{"formula": "Ga4Al2SbP2N3", "sg": "Pm", "xc": "PBEsol", "remark": "doubtful: the cell and its end members may not have kept one structure", "enthalpy of mixing ΔH_mix from the Pm end members Ga₄Al₂P₃N₃ and Ga₄Al₂Sb₃N₃ [meV per atom]": 96.23}
{"formula": "AgBiS₂ (silver bismuth sulfide)", "sg": "No. 166", "experiment": "AgBiS2 (phase not stated): band gap = 0.9 eV (reflectivity)", "xc": "HSE06@PBE", "calculated E_gap [eV]": 1.07}
{"formula": "AuCd", "sg": "P-6m2", "experiment": "AuCd (Pm-3m): formation enthalpy = -37.8 kJ/mol", "xc": "PBE+D3", "remark": "doubtful: it includes the strain energy of another functional's geometry", "heat of formation [eV per atom]": -0.22}
{"formula": "Sc₂Ge₂S₅", "sg": "No. 164", "case": "two-dimensional crystal, 1 layer", "xc": "rev-vdW-DF2", "cleavage energy Ecl [J/m²]": 0.29}